DFT results

Within HSEsol, La₄N₂Se₃ (space group Pnnm) is found to have a computed smallest direct gap of 2.109 eV.
CoLiF₄ (space group P2₁/c) was studied in HSE (remark: not the ground state), where its largest spin moment on one atom equals 1.777 μB. Measurements on CoLiF4 (P21/c) find an ordered moment of 3.62 μB (for Co, 2 K, neutron powder diffraction).
a (010)-oriented NbTa₂CN₂ surface (space group Amm2) (t_film = 9.2 Å) was studied in GGA-PBE, where its work function equals 4.52 eV.
a (110)-oriented zircon-type ScPO₄ surface (space group I4₁/amd) (t_film = 9.3 Å) was studied in RPBE, where its computed smallest direct gap equals 4.206 eV.
A sheet of InTe (space group P63/mmc) (3 layers) was studied in PBE+D3(BJ), where its electron affinity equals 4.18 eV.
A (010) surface slab of ordered W₀.₅Mo₀.₅Si₂ (thickness ≈ 8 Å, indexed as {001} in the underlying tetragonal cell) was studied in revPBE+SOC, where its computed band gap equals 0.00 eV.
a (001)-oriented FeSi-type AlPt surface (t_film = 7.4 Å) was studied in PET-MAD-S 1.6 (machine-learned potential), where its surface energy equals 1.56 J/m2.
Within PBE+D3(BJ), a sheet of WSTe (space group R3m) (2 layers) is found to have a cleavage energy of 0.79 J/m2.
Sb substituting for Mg in rutile MgF2 (space group P42/mnm) (under -2.4% of biaxial strain in the (001) plane, 1 in 8) was studied in GGA-PBEsol, where its lattice constant a equals 4.514 Å, its lattice constant c equals 3.280 Å, its mean distance from the doped site to its 6 nearest neighbours equals 2.281 Å and its change in volume per atom equals 5.584 %.
a (0001)-oriented In₃Ag₂ surface (space group P3̄m1) (t_film = 17.5 Å) was studied in GGA-PBEsol, where its surface energy equals 0.49 J/m2.
Within DFT-LDA, a (112̄0)-oriented Li₂Si surface (space group R3̄m) (t_film = 4.3 Å) is found to have a work function of 3.24 eV.
Within GGA-PBEsol, a (110)-oriented Al₂CuRh surface (space group P4/mmm) (t_film = 8.4 Å) is found to have a density of states within about 0.2 eV of the Fermi level of 0.430 states/eV per atom.
anti-CdI2-type Ta₂C was studied in GGA-PBEsol, where its lattice constant a equals 3.098 Å and its lattice constant c equals 4.924 Å. When it is measured, a = 3.103, c = 4.938 Å (experimental value quoted from Bowman).
A neutral vacant selenium site (Va_Se) (site 3 of 4) in ordered W₀.₇₅Mo₀.₂₅Se₂ (space group Pmm2) (24 atoms per supercell) was studied in rev-vdW-DF2, where its mean outward shift of the defect site's first shell of neighbours equals -0.081 Å and its largest shift of a host atom equals 0.100 Å.
Within PBE+D3(BJ), a sheet of rhombohedral Sb2Se3 (space group R-3m) (1 layer) is found to have a computed smallest direct gap of 0.892 eV. Experimentally, bulk Sb2Se3 (Pnma) has a smallest direct gap of 1.22 eV.
Neutral antisite platinum on the sulfur sublattice (Pt_S) (next to 3 Sn) in PtSnS₂Se₂ (space group P3m1) (vs. pure elements, 24 atoms/cell) was studied in rev-vdW-DF2, where its defect formation energy equals 1.34 eV.
ordered BiSbSe₁.₅Te₁.₅ (space group C2/m) was studied in PET-MAD-S 1.6+D3(BJ) (machine-learned potential), where its volume equals 30.8 Å³/atom.
A (001) surface slab of ordered W₀.₅Mo₀.₅ (thickness ≈ 13 Å, indexed as {110} in the underlying cubic cell, Re substituted for the outermost Mo) was studied in GGA-PBEsol, where its computed band gap equals 0.00 eV.
A two-dimensional (2D) nanosheet of ordered Hf₀.₇₅Zr₀.₂₅Se₁.₅S₀.₅ was studied in GGA-PBE, where its mean electron mass equals 0.34 m_e.
Within GGA-PBEsol, a (100) surface slab of IrO₂ (~9 Å thick) is found to have a work function of 6.34 eV.
Within PBE0, ordered In₀.₅GaAl₀.₅O₃ (space group R3) is found to have a computed band gap of 5.47 eV.
Within optB88-vdW, neutral antisite selenium on the tungsten sublattice (Se_W) in WNbS₂Se₂ (space group P6̄m2) (vs. pure elements, 24 atoms/cell) (remark: doubtful: it includes the strain energy of another functional's geometry) is found to have a defect formation energy of 5.89 eV.
Within GGA-PBE, a (100)-oriented LiCsTeO₄ surface (space group I4̄) (t_film = 15.1 Å) is found to have a computed smallest direct gap of 2.582 eV.
ordered YSc₁.₅In₀.₅N₃ (space group Cm) was studied in LAK (remark: doubtful: it includes the strain energy of another functional's geometry), where its energy of formation equals -1.60 eV/atom.